At the GGA-PBEsol level, the (010) surface of V5Ni [Cmmm] (6.0 Å film) shows a calculated band gap Eg of 0.00 eV.
According to r²SCAN, Zn substituting for Sn (6-fold site) in LaRuSn3 [I4mm] (1 in 15) has a unit-cell parameter a of 4.732 angstrom, a c-axis lattice parameter of 11.11 angstrom, a ⟨dNN⟩ (dopant site, 2-fold coordination) of 2.511 angstrom and a per-atom volume change ΔV/V0 of -1.121 %.
According to MS-PBEl, Sn substituting for Si in MnP-type PdSi [Pnma] (1 in 16) has an average DOS within approximately ±0.4 eV of the Fermi level of 0.272 states/eV per atom.
At the optB88-vdW level, C_N (site 1 of 7) in Zr2Ti2Cr3N7 [R3m] (C doping level: 14.3%) shows an average DOS within approximately ±0.4 eV of the Fermi level of 0.417 states/eV per atom, a spin polarisation near the Fermi level of 14.16 %, a total spin moment per cell of 6.787 μB and a largest single-site spin moment (m_max) of 2.487 μB.
Experiment gives bulk Bi2Se2Te (alloy, R-3m) a band gap of 0.25 eV (ARPES at 10-80 K). According to HLE17, a 2D form of Bi2Se2Te [R3m] (1 monolayer) has a calculated band gap Eg of 1.38 eV.
At the GGA-PBEsol level, P_C in TaMo4CN4 [P3m1] (1 in every 4 substituted) shows an energy of substitution of 0.95 eV.
At the r²SCAN level, neutral Vac_O (4-fold site) in manganese(II) pyrovanadate [P-1] (supercell size: 66 atoms) shows an average outward displacement of the defect's nearest neighbors of 0.197 angstrom and a largest host-atom relaxation distance of 0.675 angstrom.
At the GGA-PBEsol level, a neutral Zr vacancy (site 4 of 5) in ScZr12Al3 [P4/mmm] (32-atom cell) shows an average DOS within approximately ±0.4 eV of the Fermi level of 1.054 states/eV per atom.
According to HISS, Zr5TiGa2C2 [Amm2] has a volume of 17.0 Å³/atom.
At the r²SCAN level, a (010) slab of Cd3Zn2SeTe4 [Imm2] (slab thickness = 6.6 Å) shows a surface energy γ of 0.33 J m-2.
At the HSE level, O_N (site 4 of 5) in Hf8CN5 [P1] (1 in every 10 substituted) (remark: doubtful: the cells may differ in a second way, such as a distortion that only some of them made, so their differences needn't come from the stated change) shows an average DOS within approximately ±0.4 eV of the Fermi level of 0.329 states/eV per atom.
At the GGA-PBEsol level, a (11-20) slab of Ti2SnO6 [P-31m] (slab thickness = 10.0 Å) shows an ionisation energy of 7.50 eV.